Calculated properties

| Crystal | Space group | System | Functional | Remark | Result | observed |
|---|---|---|---|---|---|---|
| HfSi3C4 | R3m | - | MACE-MPA-0 (machine-learned potential) | - | formation energy from the elements -0.1 eV/atom | - |
| cubic mercury telluride | F4̄3m | +2% [111] uniaxial strain, lateral dimensions fixed | PET-OMAD-S+D3(BJ) (machine-learned potential) | without LO-TO splitting | highest-frequency Γ mode without LO–TO splitting 115 cm^-1 | HgTe (zinc blende, F-43m): highest zone-centre phonon = 116 cm⁻¹ (film, 1.5 K, resonant Raman scattering) |